When the (0 1 0) surface plane of Ga2AlAs3 (Imm2) (d_slab = 6.0 Å) is calculated with HSE06@PBE, the electron affinity is 4.77 eV.

When the (0 1 0) surface plane of TiGeSi (Fdd2) (d_slab = 8.6 Å) is calculated with WC, the density of states within about 0.2 eV of the Fermi level is 0.889 states/eV per atom.

When the (1 0 1) surface plane of ZnIn2 (I4/mcm) (d_slab = 6.3 Å) is calculated with PBE, the calculated band gap is 0.00 eV.

When the (110) surface of rock-salt NbC (Fm-3m) (14.3 Å film) is calculated with LDA, the density of states at the Fermi level is 0.437 states/eV per atom.

When La4CuPtO8 (Cmmm) is calculated with PBEsol, the formation energy is -2.69 eV/atom.

When the (11-20) surface plane of In2AlAs3 (P3m1) (d_slab = 4.2 Å) is calculated with PBE, the calculated band gap is 1.66 eV.

When the (1 1 0) surface plane of Heusler VMn2Al (d_slab = 6.1 Å) is calculated with PBEsol (remark: doubtful), the density of states within about 0.2 eV of the Fermi level is 0.960 states/eV per atom, the spin polarisation near the Fermi level is -22.98 % and the largest spin moment on one atom is 2.295 μB.

We ran PBEsol on Rh_Cu^{×} (site 1 of 2) in IrRhCu6 (P-6m2) (24 atoms/cell) and found that its density of states within about 0.4 eV of the Fermi level is 0.902 states/eV per atom.

We ran AM05 on V_Na^{×} in Na2Li4InSb (R-3m) (32-atom cell, chemical potentials of the pure elements) (remark: doubtful: it includes the strain energy of another functional's geometry) and found that its formation energy is 0.55 eV.

When zinc-blende ZnO is calculated with rigid-ion Morse (force field), the volume is 11.7 Å³/atom. Experiment gives ZnO (P63mc) a volume of 11.90 Å³/atom (293 K, diffraction).

When hexagonal zinc telluride (P63mc) is calculated with PBEsol, the lattice constant a is 4.269 Å, the lattice constant c is 7.029 Å, the density is 5.776 g/cm³, the mean distance to the nearest neighbour is 2.620 Å and the shortest distance between two atoms is 2.620 Å. Measurements on ZnTe (P63mc) find a = 4.31, c = 7.09 Å (wurtzite, 298 K). Measurements on ZnTe (zincblende, F-43m) find a density of 5.65 g/cm³ (300 K).

When the (10-11) surface plane of BaCd2Sb2 (P-3m1) (d_slab = 3.7 Å) is calculated with LDA (remark: doubtful: it includes the strain energy of another functional's geometry), the surface energy is 0.54 J/m2.

We ran AM05 on the (11-20) surface of Al2O3 (R3m) (7.5 Å film) and found that its calculated smallest direct gap is 3.329 eV. As measured, bulk Al2O3 (sapphire, R-3c) has a band gap of 9.0 eV.

When a (001) slab of titanium disilicide (approximately 7 Å thick, with Ni on the outermost Si sites) is calculated with PBEsol, the calculated band gap is 0.00 eV.

We ran PBE on Sb_Ge (site 6 of 6) in SnSi2Ge3 (Cm) (site fraction 1/18) (remark: doubtful: it includes the strain energy of another functional's geometry) and found that its substitution energy is 0.90 eV.

We ran PBE+D3(BJ) on a sheet of BiSbSe2Te (R3m) (1 layer) and found that its cleavage energy is 0.43 J/m2.

We ran PET-OMAD-S (machine-learned potential) on Rb2PtCl3Br3 (R3m) and found that its formation energy is -1.22 eV/atom.

We ran PBE on As_O in LaOH (P4/nmm) (site fraction 1/8) and found that its lattice constant c is 5.812 Å, its mean distance from the doped site to its 4 nearest neighbours is 2.799 Å and its change in volume per atom is 8.019 %.

We ran r²SCAN on V_Mg^{×} in Sr2MgReO6 (Fm-3m) (40 atoms/cell) (remark: doubtful) and found that its density of states within about 0.4 eV of the Fermi level is 0.161 states/eV per atom, its spin polarisation near the Fermi level is 69.53 %, its net spin moment of the cell is 1.998 μB and its largest spin moment on one atom is 0.228 μB.

We ran WC on H_i^{×} in nickel orthogermanate (Fd-3m) (28-atom cell, chemical potentials of the pure elements) (remark: doubtful: it includes the strain energy of another functional's geometry) and found that its formation energy is 0.98 eV.

We ran PBEsol on the (100) surface of Ta3Ga2 (P4/mbm) (10.3 Å film) and found that its work function is 4.45 eV.

When InGaSSe (R3m) is calculated with SevenNet-0+D3(BJ) (machine-learned potential) (remark: without LO-TO splitting), the highest zone-center phonon frequency is 275 cm-1.

We ran PBEsol on Pb_Sb in a sheet of InSbTe3 (with 14.3% lead) and found that its height between the outermost atoms is 7.181 Å, its mean distance from the doped site to its 6 nearest neighbours is 3.169 Å and its change in area per atom is -0.552 %.

When the (10-11) surface of Al2S3 (R-3c) (7.5 Å film) is calculated with HSEsol, the ionization energy is 7.54 eV.

We ran r²SCAN on CsCd4P3 (R-3m) and found that its lattice constant a is 4.384 Å, its lattice constant c is 37.95 Å, its density is 5.327 g/cm³, its mean distance to the nearest neighbour is 2.734 Å and its shortest distance between two atoms is 2.574 Å.

When the (1 1 1) surface plane of CoAl3 (Pm-3m) (d_slab = 6.5 Å) is calculated with PBE, the work function is 4.37 eV.

We ran PBE on PdNiGe2 (Pmc21) and found that its density of states within about 0.2 eV of the Fermi level is 0.303 states/eV per atom.

When HfTaC2 (P4/mmm) is calculated with PBEsol, the density of states within about 0.2 eV of the Fermi level is 0.268 states/eV per atom, the mean Fermi velocity is 8.021 10⁵ m/s, the shear modulus (Hill average) is 217.3 GPa, the Young's modulus (Hill average) is 525.4 GPa, the elastic constant C11 is 575.5 GPa and the elastic constant C12 is 204.6 GPa. Measurements on HfTaC2 (alloy, Fm-3m) find a Young's modulus of 523.8 GPa.

When a sheet of WPI (P63mc) (1 layer) is calculated with PBE+D3(BJ), the formation energy is 0.28 eV/atom.

When ScIn3C3 (P-6m2) is calculated with PBEsol, the lowest optical phonon at the zone centre (negative if imaginary) is 54.56 cm⁻¹.

We ran optB88-vdW on the (1 0 0) surface plane of Rb2PdTe2 (Immm) (d_slab = 4.0 Å) (remark: doubtful: it includes the strain energy of another functional's geometry) and found that its surface energy is 0.50 J/m2.

We ran PBE on Ni_Ga in GaAl3As4 (P-4m2) (site fraction 1/4) (remark: doubtful: the moment doesn't fit the electron count, so bands are partly filled on this k-mesh) and found that its net spin moment of the cell is 1.592 μB and its largest spin moment on one atom is 0.702 μB.